orthorhombic Li₂SiS₂Se (Imm2, orthorhombic) by DFT (PBEsol) => V/N 20.2 Å^3/atom
SnGe4Se3Te2 (I4mm), +1% biaxial strain in the (110) plane by DFT (PBEsol) => V/N 25.3 Å^3/atom
tetragonal In₂PdAgZr₂Mg₂ (P4̄m2, tetragonal) by SevenNet-l3i5 (machine-learned potential) => V/N 20.3 Å^3/atom
rutile-type ZrO₂ (P4₂/mnm, tetragonal) by hybrid DFT (HSE06) => V/N 12.8 Å^3/atom [observed: ZrO2 (P21/c): volume = 11.88 Å³/atom (diffraction)]
tetragonal PdNi₃Pt₃Si₂ (I4̄m2, tetragonal), at 6 GPa by DFT (r2SCAN) => V/N 14.3 Å^3/atom
cubic SnInTi₆ (Pm3̄, cubic) by DFT (r2SCAN) => V/N 18.0 Å^3/atom
trigonal Sn₄Ru₆Pd (P3m1, trigonal), at 3 GPa by DFT (PBEsol) => V/N 16.3 Å^3/atom
cubic TaYZnSrO₆ (F4̄3m, cubic) by DFT (r2SCAN) => V/N 12.5 Å^3/atom
rhombohedral Hg₂Cd₅Te₇ (R3m, rhombohedral), +1.5% biaxial strain in the (0001) plane by Stillinger-Weber (force field) => V/N 34.5 Å^3/atom
Al2Te3 (I41md) by DFT (PBEsol) => V/N 34.4 Å^3/atom
monoclinic Y₂Co₂CIn₂ (C2/m, monoclinic), at 10 GPa by DFT (PBEsol) => V/N 16.5 Å^3/atom
orthorhombic Cd₄Pt (Ccce, orthorhombic) by DFT (r2SCAN) => V/N 23.9 Å^3/atom
monoclinic CuPt (C2, monoclinic) by DFT (PBEsol) => V/N 13.4 Å^3/atom
tetragonal Fe₃CrTi₄ (P4/mmm, tetragonal) by DFT (PBEsol) => V/N 12.7 Å^3/atom
triclinic TeSe₃O (P1, triclinic), +4.5% uniaxial strain along [010] by DFT (r2SCAN) (remark: doubtful: the cells may differ in a second way, such as a distortion that only some of them made, so their differences needn't come from the stated change) => V/N 28.3 Å^3/atom
SrNiPdSi (P-6m2) by DFT (r2SCAN) => V/N 19.8 Å^3/atom
tetragonal Al₄GaN₂P₃ (I4̄m2, tetragonal) by MACE-MPA-0 (machine-learned potential) => V/N 15.9 Å^3/atom
brookite TiO₂ (Pbca, orthorhombic), +0.75% biaxial strain in the (001) plane by CHGNet 0.3.0 (machine-learned potential) => V/N 11.1 Å^3/atom [observed: unstrained TiO2 (Pbca): volume = 10.72 Å³/atom (diffraction)]
tetragonal Bi₂Ba₄S (I4/mmm, tetragonal) by DFT (r2SCAN) => V/N 45.0 Å^3/atom
Co3Ge (Pm-3m) by PET-OMat-S (machine-learned potential) => V/N 11.4 Å^3/atom
monoclinic Al₂PdSr (P2₁/m, monoclinic) by hybrid DFT (HSE06) => V/N 22.5 Å^3/atom
tetragonal Sn₂PbSrO₆ (I4̄2m, tetragonal), +1.5% biaxial strain in the (100) plane by hybrid DFT (HSE06) => V/N 13.6 Å^3/atom
rhombohedral Bi₄S₃ (R3̄m, rhombohedral) by r2SCAN+D3(BJ) => V/N 28.6 Å^3/atom
tetragonal RuCaC (P4/nmm, tetragonal) by r2SCAN+SOC => V/N 19.0 Å^3/atom